First-principles data

Al2SSe2 [No. 9] (biaxially strained by -1% in the (010) plane) was studied in GGA-PBEsol, where its volume equals 23.3 Å³ per atom.

Na2TlNbO4 [No. 121] (biaxially strained by -1% in the (001) plane) was studied in GGA-PBEsol, where its volume equals 16.3 Å³ per atom.

KCO3 (potassium peroxydicarbonate) [No. 167] was studied in GGA-PBEsol, where its volume equals 17.6 Å³ per atom. Measurements on KCO3 (P21/c) find a volume of 15.33 Å³/atom (diffraction).

Within HISS, HgMg4Se2Te3 [No. 160] is found to have a volume of 30.8 Å³ per atom.

Within r2SCAN+D3(BJ), 2H-TaS2 [P63/mmc] is found to have a volume of 19.3 Å³ per atom. In experiments on TaS2 (P63/mmc), the volume is 19.18 Å³/atom (diffraction).

ScNaSe2 [No. 160] was studied in MACE-MPA-0 (machine-learned potential), where its volume equals 26.0 Å³ per atom.

Within r2SCAN+rVV10, beta-gallium(III) selenide [No. 9] is found to have a volume of 24.6 Å³ per atom. In the lab, it shows a volume of 24.56 Å³/atom (diffraction).

In4N3P [No. 156] was studied in HSE, where its volume equals 17.7 Å³ per atom.

Within vdW-DF2, AlN (aluminum nitride) [No. 216] (8 GPa) is found to have a volume of 10.5 Å³ per atom. When AlN (P63mc) at ambient pressure is measured, the volume is 10.43 Å³/atom (diffraction).

Within r²SCAN, InGa5Bi6 [No. 156] (biaxially strained by -3% in the (0001) plane) is found to have a volume of 31.9 Å³ per atom.

Within PET-OMat-S+D3(BJ) (machine-learned potential), K4Na2AsP [P-6m2] is found to have a volume of 30.2 Å³ per atom.

Within optB88-vdW, Mg2ZrO4 [C2/m] is found to have a volume of 13.1 Å³ per atom.

ordered GeS0.25Se0.75 [No. 166] was studied in HSE, where its volume equals 21.5 Å³ per atom.

Within r²SCAN, FeSi-type RuGe (biaxially strained by +0.75% in the (111) plane) is found to have a volume of 14.4 Å³ per atom.

Within GGA-PBEsol, ScTi4Cu [P4/mmm] is found to have a volume of 16.8 Å³ per atom.

GdSnC [No. 129] was studied in GGA-PBEsol, where its volume equals 20.7 Å³ per atom.

Within r²SCAN, Ca2OTe [No. 122] is found to have a volume of 24.5 Å³ per atom.

Within GGA-PBEsol, ferroelectric orthorhombic hafnium oxide (10 GPa) is found to have a volume of 10.5 Å³ per atom. Measurements on HfO2 (P21/c) at ambient pressure find a volume of 11.53 Å³/atom (diffraction).

Within r2SCAN+D3(BJ)-ATM, ordered Sr0.5Ca0.5O [No. 141] is found to have a volume of 15.4 Å³ per atom.

SrAu2AgAl2 [P-3m1] was studied in GGA-PBEsol, where its volume equals 20.7 Å³ per atom.

Within revPBE0, CdB2PbO6 [No. 148] is found to have a volume of 11.5 Å³ per atom.

Within DFT-LDA, TaW3Ru2 [No. 35] is found to have a volume of 15.0 Å³ per atom.

Within r2SCAN+D3(BJ)-ATM, CaMgRh2N2 [No. 123] is found to have a volume of 14.2 Å³ per atom.

MgPb3S2Se2 [No. 166] was studied in GGA-PBEsol, where its volume equals 24.9 Å³ per atom.